First-principles data

crystal & space group & system & experimental value & method & remark & maximum zone-center phonon frequency (no LO-TO splitting) [cm-1] \\
\hline
PbGeCO & P3m1, No. 156 & - & - & MACE-MPA-0+D3(BJ) (machine-learned potential) & without LO-TO splitting & 502 \\
FeSbAs & Pmn21, No. 31 & +1% biaxial strain in the (001) plane & - & DFT-PBE & without LO-TO splitting & 288 \\
clausthalite (lead selenide) & - & - & zone-centre TO phonon 44 cm⁻¹ (300 K) & PET-MAD-S 1.6 (machine-learned potential) & without LO-TO splitting & 47 \\
SrFeCO2 & P4/mmm & - & - & SevenNet-l3i5 (machine-learned potential) & without LO-TO splitting & 410 \\
AlAgH4 & I41/a, No. 88 & on the lattice of NaAlH4 & - & PBEsol+D3(BJ) & without LO-TO splitting & 1517 \\
SiGe & P3m1, No. 156 & at 1 GPa & Si0.5Ge0.5 (diamond-type random alloy, Fd-3m): highest zone-centre phonon 490 cm⁻¹ (film, 300 K, Raman scattering) & Tersoff (force field) & without LO-TO splitting & 515 \\
HgCdSSe & P3m1, No. 156 & - & - & PBEsol+D3 & without LO-TO splitting & 283 \\
hcp ruthenium & P63/mmc, No. 194 & +1% biaxial strain in the (0001) plane & - & GFN1-xTB (tight binding) & without LO-TO splitting & 202 \\
tungsten diselenide & - & 2D form & - & MACE-MPA-0 (machine-learned potential) & without LO-TO splitting & 296 \\
titanium orthosilicate & I-4, No. 82 & - & - & rigid-ion Morse (force field) & without LO-TO splitting & 1058 \\
Zn2Cd2S3Te & P3m1, No. 156 & - & - & DFT-PBE & without LO-TO splitting & 312 \\
rock-salt strontium telluride & Fm-3m, No. 225 & +2% uniaxial strain along [111] & - & DFT-PBE & without LO-TO splitting & 110 \\